SrCdZnAs2 (P3m1) (+3% biaxial strain in the (0001) plane, other dimensions held) was studied in SevenNet-l3i5 (machine-learned potential), where its strain energy equals 14.78 meV/atom and its avg. in-plane stress (+ = tension) equals 2.941 GPa. Mg<sub>2</sub>SSe (P-4m2) was studied in DFT (LDA), where its average volume per atom equals 23 Å3/atom. SnSi3 (P-4m2) (+2.25% uniaxial strain along [110], other dimensions held) was studied in DFT-PBE, where its calculated energy band gap equals 0.2 eV. Within DFT-PBEsol, GeSi3 (P-4m2) is found to have a bulk modulus of 88 GPa. Within DFT (LDA), 1T-TaSe<sub>2</sub> is found to have a N(E) within ~0.2 eV of E<sub>F</sub> of 0.474 states/eV per atom and an avg. Fermi velocity v<sub>F</sub> of 5.908 10⁵ m/s. KNiP<sub>3</sub>O<sub>9</sub> (R3) ((11-20) plane strained biaxially by +0.75%) was studied in DFT-PBE, where its total magnetic moment per atom equals 0.1 Bohr magnetons per atom. InB<sub>7</sub>P<sub>8</sub> (Pmm2) was studied in r2SCAN+rVV10, where its N(E) within ~0.4 eV of E<sub>F</sub> equals 0.076 states/eV per atom. A two-dimensional structure of WMoS<sub>4</sub> (+1% equibiaxial in-plane strain) was studied in DFT-PBE, where its hole effective mass m<sub>h</sub>* harmonically averaged over directions equals 2.258 m₀, its strain energy equals 2.808 meV/atom and its avg. in-plane σ<sub>2D</sub> (tension > 0) equals 1.635 N/m. PtIrSi (F-43m) was studied in revPBE, where its N(E) within ~0.2 eV of E<sub>F</sub> equals 0.292 states/eV per atom and its avg. Fermi velocity v<sub>F</sub> equals 10.57 10⁵ m/s. PtVCSn (P3m1) (under 12 GPa) was studied in DFT-PBE, where its average volume per atom equals 16 Å3/atom. KLaSn2O6 (P4/mmm) (+1.6% biaxial strain in the (001) plane) was studied in DFT-PBEsol, where its calculated energy band gap equals 1.2 eV. SrPbSiGeO6 (Pmmm) was studied in HSE06+D3(BJ), where its calculated minimum direct band gap equals 2.808 eV. Within PET-OMat-S (machine-learned potential), Ta<sub>2</sub>MoN<sub>3</sub> (P-6) is found to have an E<sub>f</sub> of -0.8 eV/atom. WVO<sub>4</sub> (I-4m2) was studied in DFT-PBE, where its N(E) within ~0.2 eV of E<sub>F</sub> equals 0.342 states/eV per atom. Measurements on CrNiP (Pnma) find a = 5.796, b = 3.534, c = 6.812 Å (298 K, powder X-ray diffraction, on the paper's own axes). Within DFT-PBE, CrNiP (Pnma) is found to have a lattice constant a of 5.831 Å, a lattice parameter b of 3.524 Å and a lattice parameter c of 6.811 Å. Within revPBE, Fe<sub>2</sub>SeTe (P-6m2) is found to have a N(E) within ~0.2 eV of E<sub>F</sub> of 1.063 states/eV per atom, a DOS spin polarization near E<sub>F</sub> of -49.65 % and a highest spin moment of any atom of 2.334 μ_B. Within DFT (LDA), Y<sub>2</sub>InN<sub>3</sub> (C2/c) (remark: doubtful: it includes the strain energy of another functional's geometry) is found to have an energy relative to the Immm ordering of 2.628 meV/atom. ZnSnO<sub>3</sub> (R3m) (+2.4% biaxial (0001) strain at constant perpendicular cell length) was studied in rev-vdW-DF2 (remark: without LO-TO splitting), where its top zone-centre optical mode equals 526 1/cm. A sheet of TaS2 was studied in DFT-PBE (remark: without LO-TO splitting), where its top zone-centre optical mode equals 366 1/cm. Within DFT-PBE, Ag<sub>3</sub>In<sub>4</sub>Bi (Pm) is found to have an average volume per atom of 25 Å3/atom. AgSbSe<sub>2</sub> (P4/mmm) was studied in PET-OMat-S (machine-learned potential), where its average volume per atom equals 24 Å3/atom. Experimentally, SnO2 (P42/mnm) has an electron mass of 0.3 m_e (density-of-states). SnO<sub>2</sub> (Pccn) was studied in DFT-PBE, where its m<sub>e</sub>* equals 0.16 m₀. Within PW91, Na3AuH4O4 (Cm) is found to have a calculated minimum direct band gap of 0.229 eV. Mg3MnO4 (C2/m) was studied in DFT-PBEsol, where its lattice constant a equals 10.03 Å, its lattice parameter b equals 2.999 Å, its lattice parameter c equals 5.233 Å, its volumetric mass density equals 4.112 g/cm³, its average nearest-neighbor distance equals 2.109 Å and its β (conventional cell) equals 100.2 °. Within HSE06@PBE, Ga<sub>2</sub>B<sub>2</sub>N<sub>3</sub>P (Pmm2) is found to have a calculated energy band gap of 2.3 eV. In the lab, In6Se7 (P21) shows a volume of 25.55 Å³/atom (diffraction). In<sub>6</sub>Se<sub>7</sub> (P2<sub>1</sub>/m) was studied in DFT-PBEsol, where its average volume per atom equals 25 Å3/atom. When Co (Fm-3m) is measured, the density is 8.75 g/cm³ (β, fcc, 298 K) and a = 3.55 Å (fcc, 298 K). Within DFT-PBEsol, fcc Co is found to have a volumetric mass density of 9.323 g/cm³, an average nearest-neighbor distance of 2.458 Å, a lattice constant a of 3.476 Å and an average Co-site bond length (12 nearest neighbors) of 2.458 Å. TiSiO<sub>4</sub> (Cmmm) ((010) plane strained biaxially by -2.25%) was studied in rigid-ion Morse (force field), where its average volume per atom equals 9 Å3/atom. Within DFT-PBE, TlGaPAs (P3m1) (-2% uniaxial strain parallel to [0001]) (remark: doubtful) is found to have a N(E) within ~0.2 eV of E<sub>F</sub> of 0.042 states/eV per atom. Experimentally, ZnGeN2 (Pna21) has a band gap of 3.3 eV (approximate value). Within mBJ, ZnGeN<sub>2</sub> (P3m1) (remark: doubtful: the gap is so narrow that the bands may be crossed or inverted) is found to have a calculated minimum direct band gap of 0.114 eV. MoAl<sub>5</sub> (P6<sub>3</sub>22) was studied in vdW-DF-C09, where its N(E) within ~0.4 eV of E<sub>F</sub> equals 0.198 states/eV per atom. MgPdTe<sub>4</sub> (P2<sub>1</sub>/c) ((010) plane strained biaxially by +1%) was studied in DFT-PBE, where its average volume per atom equals 29 Å3/atom.